{"compound": "TaCuAl", "space_group": "Imma", "method": "EAM (force field)", "remark": "doubtful: it relaxed to a cell whose proportions differ from the given one's by over 8%", "mean atomic volume [Å^3/atom]": 15.2}
{"compound": "intermetallic MgSn3", "space_group": "I4/mmm", "method": "HSE06", "mean atomic volume [Å^3/atom]": 25.6}
{"compound": "intermetallic Nb2Pd3", "space_group": "Immm", "method": "SevenNet-0 (machine-learned potential)", "mean atomic volume [Å^3/atom]": 16.2}
{"compound": "CuAgB2Se4", "space_group": "P-1", "method": "HSE06", "mean atomic volume [Å^3/atom]": 20.6}
{"compound": "K3RbCl4F4", "space_group": "Amm2", "method": "HSE06", "mean atomic volume [Å^3/atom]": 23.6}
{"compound": "KMg2Cd2P3", "space_group": "R-3m", "method": "PBEsol", "mean atomic volume [Å^3/atom]": 23.2}
{"compound": "intermetallic Bi2Rh", "space_group": "C2/m", "method": "r²SCAN", "mean atomic volume [Å^3/atom]": 24.9, "observed": "Bi2Rh (P21/c): volume 24.14 Å³/atom (diffraction)"}
{"compound": "intermetallic MgScAgNi", "space_group": "F-43m", "method": "SOGGA", "mean atomic volume [Å^3/atom]": 16.4}